Computed values

- W₂TiVS₅Te₃ (Cm): PBE+D3(BJ) mean atomic volume 19.7 Å³ per atom
- BiSbS₃ (R3m), free-standing 2D crystal, 2L: LDA (remark: doubtful) ionisation energy 6.01 eV
- Sn₂S₃Se, neutral point defect Se_S (site 1 of 3) in a sheet, calculated in a cell of 36 atoms: HSE03 conduction band minimum below the vacuum level 5.10 eV
- SiGe (Cm), (010)-oriented surface, d_slab = 6.0 Å, hydrogen termination: BLYP theoretical Eg 1.57 eV [measured: Si0.5Ge0.5 (alloy, amorphous): optical gap = 1.43 eV (film, hydrogenated a-Si,Ge:H, about 50 at.% Ge, magnetron sputtered, Tauc plot)]
- Ru (Fm3̄m), (001)-oriented surface, 21.0 Å thin film: LDA DOS within ~0.2 eV of EF 1.288 states/eV per atom
- low cristobalite (SiO₂), (001)-oriented surface, 7.1 Å thin film: HSE06@PBE theoretical Eg 5.43 eV [measured: bulk SiO2 (P3121): band gap = 8.6 eV (XPS valence edge plus core-level electron energy loss onset)]
- LaSb₂ (Cmce), (110)-oriented surface, 6.7 Å thin film: PBEsol E_vac − EF 3.92 eV
- TiTaSi₄ (F222), (110)-oriented surface, 6.2 Å thin film: r2SCAN γ_surf 2.58 J m⁻²
- Al₅As₄Sb (R3m), (112̄0)-oriented surface, 6.1 Å thin film: revPBE+D3(BJ) conduction band minimum below the vacuum level 5.04 eV
- SrCdSi₃ (I4mm), (100)-oriented surface, 4.6 Å thin film: revPBE+D3(BJ) E_vac − EF 3.80 eV
- RbBa₂PCl₂ (P6̄m2): r2SCAN electron effective mass 0.42 m0
- A-type Lu2O3 (P-3m1), (0001) surface, 11.5 Å film: PBE ionisation energy 6.62 eV
- AgInS₂ (R3̄m): HSE06@PBE (remark: doubtful: the step to a band edge, which was taken from another method's bands, may not hold here) theoretical Eg 0.92 eV [measured: AgInS2 (phase not stated): band gap = 1.9 eV]
- rock-salt AgCl (Fm-3m), (110) surface, 9.6 Å film: r2SCAN theoretical Eg 1.46 eV [measured: bulk AgCl (Fm-3m): band gap = 3.2 eV (298 K)]
- Si₃As₄ (P4̄3m): PBE shear modulus (VRH average) 38.13 GPa, E_VRH 93.77 GPa, elastic stiffness constant C11 96.32 GPa, elastic stiffness constant C12 38.48 GPa, elastic stiffness constant C44 45.89 GPa, VRH Poisson's ratio 0.229
- In2Al3Ga5N10 (Pm): AM05 (remark: doubtful: it includes the strain energy of another functional's geometry) InAl₄N₅–InGa₄N₅ mixing energy (R3̄m endmembers as reference) 16.23 meV atom⁻¹